DFT results

GeSi5N8 (space group Pm) ((001) plane strained biaxially by -0.75%) was studied in GFN1-xTB (tight binding), where its V/N equals 11.5 Å³/atom.

WMo3Te8 (space group Pm) (at 2 GPa) was studied in PBE+D3(BJ), where its maximum first-shell bond length around tungsten equals 2.851 angstrom and its volume strain εV equals -3.435 %.

SnGeS2 (space group R-3m) was studied in GGA-PBE, where its calculated density equals 4.741 g/cm^3, its average nearest-neighbor distance ⟨dNN⟩ equals 2.785 angstrom, its a-axis length equals 3.977 angstrom, its c lattice constant equals 19.60 angstrom and its average of the 6 shortest interatomic distances from the S site equals 2.819 angstrom.

Within revPBE, ScBi2FeO6 (space group R3) ([11-20], [0001] shear strain component = +2.25%) (remark: not the ground state) is found to have a computed band gap of 0.93 eV.

Within GGA-PBEsol, Pb2SnTiO6 (space group P4mm) ((001) plane strained biaxially by +2%) is found to have a strain energy Es of 7.752 meV/atom and an average in-plane stress (tensile positive) of 4.686 GPa.

An ultrathin sheet of HfZrS2Se2 (both in-plane lattice constants changed by -1%) was studied in optB86b-vdW, where its strain energy Es equals 2.376 meV/atom and its avg. in-plane σ2D (tension > 0) equals -0.931 N/m.

BaCaTi2O6 (space group P4/mmm) (+3% biaxial strain in the (001) plane) was studied in PET-MAD-S 1.6 (machine-learned potential), where its strain energy Es equals 22.92 meV/atom and its average in-plane stress (tensile positive) equals 9.539 GPa.

Within GGA-PBEsol, SnSi (space group F-43m) (-3% biaxial strain in the (111) plane) is found to have a strain energy Es of 22.77 meV/atom and an average in-plane stress (tensile positive) of -4.700 GPa.

NaBeAs (space group P6_3/mmc) was studied in GGA-PBE, where its a-axis length equals 3.834 angstrom, its c lattice constant equals 9.015 angstrom, its calculated density equals 3.095 g/cm^3 and its average nearest-neighbor distance ⟨dNN⟩ equals 2.529 angstrom. In the lab, it shows a = 3.82, c = 8.948 Å (single crystal, powder and single-crystal diffraction) and a density of 3.16 g/cm³ (Ni2In type, directly measured density).

Within rSCAN, Cr2NbMoN4 (space group P3m1) is found to have a density of states within about 0.2 eV of the Fermi energy of 0.493 states/eV per atom.

W3MoS8 (space group P-6m2) (-0.75% biaxial strain in the (0001) plane) was studied in PBE+D3(BJ), where its lowest Γ-point phonon frequency excluding acoustic modes (imaginary reported as negative) equals 20.82 1/cm and its average high-frequency dielectric constant equals 11.86.

In2Ag4Cl5Br (space group P3m1) was studied in GGA-PBE, where its hole effective mass mh* harmonically averaged over directions equals 1.087 m₀.

AgNiSiO4 (space group P2_12_12_1) was studied in PBE+U, where its magnetic moment equals 0.00 μB/atom.

Within PW91, CoNi4Si10 (space group Immm) (uniaxial [001] strain of +2%) is found to have a V/N of 13.5 Å³/atom.

Within MACE-MPA-0+D3(BJ) (machine-learned potential), CsLiNb2O6 (space group R3) is found to have a heat of formation of -2.58 eV atom⁻¹.

Within GGA-PBE, NbV2Pd5Ni4 (space group Pmmn) is found to have a magnetic moment of 0.04 μB/atom.

Within WC, PbOsPAs (space group P3m1) is found to have a V/N of 23.7 Å³/atom.

Within GLLB-SC, InGaO3 (space group R-3) is found to have a computed direct band gap of 3.478 eV. When InGaO3 (β-Ga2O3 type, C2/m) is measured, the band gap is 3.3 eV (approximate).

chalcopyrite BeGeAs2 was studied in r²SCAN, where its V/N equals 19.8 Å³/atom.

Within GGA-PBEsol, Hf2ZrSi3N8 (space group P1) ((010) plane strained biaxially by -1%) is found to have a me* of 1.09 m₀.

SnSeTe (space group P6_3mc) (lattice parameters set to MoSeTe values) was studied in PBE+D3(BJ), where its lowest Γ-point phonon frequency excluding acoustic modes (imaginary reported as negative) equals 39.28 1/cm.

Within HSE, cubic perovskite barium titanate ((001) plane strained biaxially by +0.8%) is found to have a computed band gap of 3.02 eV. In the lab, unstrained BaTiO3 (Pm-3m) shows a band gap of 3.41 eV (thermal gap from high-temperature equilibrium conductivity (above 600 C), conductivity minimum vs PO2).

ScGaGeSiO7 (space group P1) (-1% biaxial strain in the (001) plane) was studied in r²SCAN, where its strain energy Es equals 1.725 meV/atom and its average in-plane stress (tensile positive) equals -2.538 GPa.

Lu2FeCoC2 (space group Pmmm) was studied in GGA-PBEsol, where its heat of formation equals -0.34 eV atom⁻¹.